{"formula": "ordered Ga₂.₅Al₀.₅NAs₂", "sg": "P3m1", "xc": "HSE06", "computed band gap [eV]": 0.0}
{"formula": "ordered PbS₀.₂₅Se₀.₅Te₀.₂₅", "sg": "C2/m", "xc": "HSE06", "computed band gap [eV]": 0.9}
{"formula": "RuAsP", "sg": "Pmn2₁", "case": "+3% biaxial strain in the (001) plane, other dimensions held", "observed": "unstrained RuAsP (phase not stated): optical gap = 0.8 eV (298 K, approximate, sintered powder, diffuse reflectance)", "xc": "r2SCAN", "computed band gap [eV]": 0.6}
{"formula": "Y-Zn-Ga compound YZn₃Ga₄", "sg": "P4/mmm", "xc": "HSE06", "computed band gap [eV]": 0.0}
{"formula": "ordered CaCu₂Se₀.₅S₁.₅", "sg": "Cm", "xc": "HSE06", "computed band gap [eV]": 2.2}
{"formula": "YHfZr", "sg": "P3m1", "xc": "BEEF-vdW", "computed band gap [eV]": 0.0}
{"formula": "Au₂Ni₂SnSb (gold nickel tin antimonide)", "sg": "I4mm", "xc": "SOGGA11", "computed band gap [eV]": 0.0}
{"formula": "Be₄Se₃O", "sg": "P4̄3m", "case": "on the lattice of Be4S3O", "xc": "LDA", "computed band gap [eV]": 1.9}
{"formula": "Nb-W-Ta compound Nb₂W₃Ta₄", "sg": "P3̄m1", "xc": "r2SCAN", "computed band gap [eV]": 0.0}
{"formula": "LT-PtTiGe", "case": "+1% uniaxial strain along [001]", "xc": "GLLB-SC", "computed band gap [eV]": 1.4}
{"formula": "AgSrPO₄", "sg": "I4̄", "case": "on the lattice of CaAgPO4", "xc": "HSE06", "computed band gap [eV]": 4.0}
{"formula": "Co₄CdInGe₄ (cobalt cadmium indium germanide)", "sg": "C2/m", "xc": "r2SCAN", "computed band gap [eV]": 0.0}
{"formula": "ordered In₀.₇₅Ga₀.₂₅P₀.₅Sb₀.₅", "sg": "C2", "xc": "r2SCAN", "computed band gap [eV]": 0.5}
{"formula": "Ba₂AgAu₄Sb₃ (barium silver gold antimonide)", "sg": "P4̄m2", "xc": "r²SCAN+SOC", "computed band gap [eV]": 0.0}
{"formula": "ordered In₀.₅Ga₀.₅As", "sg": "Cmmm", "observed": "In0.5Ga0.5As (alloy, F-43m): band gap = 0.81 eV", "xc": "HSE06", "computed band gap [eV]": 0.7}
{"formula": "Ga₂NAs", "sg": "P3m1", "case": "-0.5% biaxial strain in the (0001) plane", "xc": "HSE06", "computed band gap [eV]": 0.0}
{"formula": "Sc4AlC2Sb", "sg": "P-6m2", "xc": "PBEsol", "computed band gap [eV]": 0.0}
{"formula": "YCu3Si2", "sg": "Cmmm", "xc": "LDA", "computed band gap [eV]": 0.0}
{"formula": "Y₂IrSi₂ (yttrium iridium silicide)", "sg": "P4/mbm", "xc": "r²SCAN-L", "computed band gap [eV]": 0.0}
{"formula": "Nb-Ni-Cu-Al compound NbNiCuAl", "sg": "P6̄m2", "xc": "HSE06", "computed band gap [eV]": 0.0}
{"formula": "silicon phosphide (SiP)", "sg": "C2/m", "case": "+3% uniaxial strain along [010], other dimensions held", "observed": "unstrained SiP (Cmc21): band gap = 1.71 eV", "xc": "HSE06+D3(BJ)", "computed band gap [eV]": 1.1}
{"formula": "CuAuSn", "sg": "I4/mmm", "case": "+1.5% uniaxial strain along [110]", "xc": "optB88-vdW", "computed band gap [eV]": 0.0}
{"formula": "N2H8AtCl", "sg": "F-43m", "xc": "PBEsol", "computed band gap [eV]": 3.5}
{"formula": "BeBaAsH", "sg": "P3m1", "xc": "HSE06", "computed band gap [eV]": 2.1}